{"compound": "Fe5Co4Al", "space_group": "P4/m", "method": "r2SCAN meta-GGA", "volume [Å³/atom]": 11.4}
{"compound": "Pd2S3", "space_group": "Pmmn", "method": "r2SCAN+rVV10", "volume [Å³/atom]": 21.2}
{"compound": "Pd6BH2", "space_group": "C2/m", "method": "r2SCAN meta-GGA", "volume [Å³/atom]": 11.4}
{"compound": "Pt3Te4", "space_group": "P-3m1", "method": "r2SCAN+D4", "volume [Å³/atom]": 23.0, "experimental value": "Pt3Te4 (R-3m): volume 23.21 Å³/atom (diffraction)"}
{"compound": "B2 MnNi", "space_group": "Pm-3m", "method": "r2SCAN meta-GGA", "volume [Å³/atom]": 12.5, "experimental value": "volume 13.23 Å³/atom (diffraction)"}
{"compound": "Be7C2N2", "space_group": "Fd-3m", "method": "HSE06 hybrid DFT", "volume [Å³/atom]": 6.7}
{"compound": "HfGeSe3", "space_group": "R3m", "method": "r2SCAN+rVV10", "volume [Å³/atom]": 25.0}
{"compound": "ScBe2B", "space_group": "Cmcm", "method": "r2SCAN meta-GGA", "volume [Å³/atom]": 10.8}